Simulation summary

HgTaS2 in P-6m2 / r2SCAN+rVV10 / magnetization M: 0.00 Bohr magnetons per atom
ordered Ba0.2Ca0.8Se in R-3m, rhombohedral, temperature: 300, bands: hse06, carriers: holes, doping: 19 / r2SCAN's bands fitted to HSE06's (with spin-orbit coupling) / electronic band gap used (HSE06 hybrid functional, spin-orbit effects included): 2.53 eV
Sr2HgGe in Fm-3m, temperature: 300 / HSE06 / component of the lattice thermal conductivity tensor along c at room temperature (DFT-HSE06, BTE): 0.88 W/(m K)
Bi14O26Te5Se2 in Fmm2, orthorhombic / r2SCAN+rVV10 with the gap of HSE06, with independent particles / imaginary refractive index k of the film at 248 nm: 1.65 / film refractive index at 248 nm: 2.86
AlLu3SrSiO9 in P2_1/c, monoclinic / r²SCAN / volume: 13.4 Å³/atom
Cd4Te3I2 in I-4m2, tetragonal / rev-vdW-DF2 / magnetization M: 0.00 Bohr magnetons per atom
In3O3N in R-3m / r²SCAN / shear modulus: 60 GPa / E-modulus: 160 GPa
Pd-Ga compound Pd3Ga in I4/mmm, tetragonal / r²SCAN / magnetization M: 0.00 Bohr magnetons per atom
CrGa5Mn4Ag5Te15 in Cm, monoclinic / r²SCAN / computed band gap: 0.00 eV
gadolinium gold oxide GdAu3O6 in R-3, rhombohedral / HSE06, on the structure from r2SCAN, of the electrons alone, at long wavelengths / birefringence Δn calculated with HSE06: 0.186 / refractive index n (HSE06): 2.488
TiLuO3 perovskite / r2SCAN+U / formation enthalpy: -3.56 eV per atom
Au2Zn3 in I4/mmm / r²SCAN / bulk modulus K: 122 GPa
Hf-Cu compound HfCu in P4/nmm, tetragonal / r²SCAN / crystal density: 12.05 g/cm³ / decomposition energy (negative if stable): 24 meV per atom / E_coh per atom: 5.28 eV per atom / D(E_F): 0.54 per eV per atom
Ac-Zn-In compound AcZnIn in P6_3mc, hexagonal, spin-orbit: if heavy / the Boltzmann equation for a metal (r2SCAN, scaled by Ziman's formula, with PBEsol's spin-orbit correction) / Ziman resistivity ρ_e-ph at T = 77 K (r²SCAN plus SOC correction, if any): 10.91 uOhm cm
ZnSi7P2 in I-4m2, tetragonal, temperature: 300, grain: 20 / r²SCAN / c-axis phonon thermal conductivity κ_ph at room temperature (Boltzmann transport equation, r²SCAN meta-GGA): 21.90 W/(m K)
CeN in P63mc / HSE06 / computed band gap: 1.35 eV [lab value: CeN (Fm-3m): band gap 0 eV (a metal, no gap)]
Mg-Co compound MgCo in Fd-3m, cubic, (111) facet / r²SCAN / work function Φ: 3.40 eV
Mg3GeSe4 in P4/nmm, tetragonal / r2SCAN+rVV10 / magnetization M: 0.00 Bohr magnetons per atom
Li2SiN4S in I-4 / HSE06 / computed band gap: 5.02 eV
potassium manganese oxide KMn4O8 in Cm, monoclinic / r²SCAN / magnetization M: 0.08 Bohr magnetons per atom
Rb3As4OBr4Cl2F7(111) in P1, triclinic / r²SCAN / surface energy per unit area: 0.07 J m-2
Ba2SmMoO6 in C2/m / r2SCAN+U / volume: 15.4 Å³/atom [lab value: Ba2SmMoO6 (I4/mmm): volume 15.25 Å³/atom (diffraction)]
Al2MnNiAg4O8 in P2/m, monoclinic / r2SCAN+U / formation enthalpy: -1.70 eV per atom
zinc platinum oxide Zn2Pt3O8 in R3m, rhombohedral / r²SCAN / crystal density: 8.69 g/cm³ / decomposition energy (negative if stable): 69 meV per atom / E_coh per atom: 4.17 eV per atom